[r²SCAN] Mo2Mn5SiB2 (P4/mbm): mean atomic volume = 11.3 Å3/atom
[r2SCAN+U] Ca2Ni3O8 (#12): mean atomic volume = 11.0 Å3/atom
[r²SCAN] U2RuPt3Si4 (#115): mean atomic volume = 17.2 Å3/atom
[r2SCAN+U] Cu2CoFe3(PO4)6 (#1): mean atomic volume = 12.0 Å3/atom
[r2SCAN+rVV10] Tl3USb2Se6 (C2/m): mean atomic volume = 29.0 Å3/atom
[r²SCAN] NbPt2 (#71): mean atomic volume = 15.8 Å3/atom [observed: volume 15.60 Å³/atom (diffraction)]
[r²SCAN] Sc3Ni2CuZn3 (#189): mean atomic volume = 15.5 Å3/atom
[r²SCAN] TiPd7 (#139): mean atomic volume = 14.9 Å3/atom
[r²SCAN] Ag3Ga (Imm2): mean atomic volume = 16.9 Å3/atom
[r2SCAN+rVV10] HfTaSe4 (#12): mean atomic volume = 23.5 Å3/atom
[r²SCAN] La2Pd6Ga (#166): mean atomic volume = 19.1 Å3/atom
[r²SCAN] Ce5N4F (#12): mean atomic volume = 16.6 Å3/atom
[r2SCAN+rVV10] RbBiBe2Cl8 (R-3): mean atomic volume = 24.6 Å3/atom
[r2SCAN+U] NiCoSnF6 (#149): mean atomic volume = 14.0 Å3/atom
[r2SCAN+rVV10] Cs2TcIBr5 (#107): mean atomic volume = 34.9 Å3/atom
[r2SCAN+rVV10] GaUBr6 (C2/m): mean atomic volume = 34.1 Å3/atom
[r²SCAN] Cu2Au8Al3 (#65): mean atomic volume = 17.1 Å3/atom
[r²SCAN] SrPd(SeO3)2 (C2/c): mean atomic volume = 15.9 Å3/atom
[r²SCAN] BaPd2Sb2 (P4/nmm): mean atomic volume = 24.6 Å3/atom
[r²SCAN] TiCoGa5 (#123): mean atomic volume = 14.9 Å3/atom
[r2SCAN+rVV10] FrK5Cl6 (#12): mean atomic volume = 32.7 Å3/atom
[r²SCAN] ScFeAl4 (#51): mean atomic volume = 16.1 Å3/atom
[r²SCAN] Fr2NaEuF6 (#225): mean atomic volume = 19.5 Å3/atom
[r2SCAN+rVV10] Pu3TeCl7 (P3m1): mean atomic volume = 34.5 Å3/atom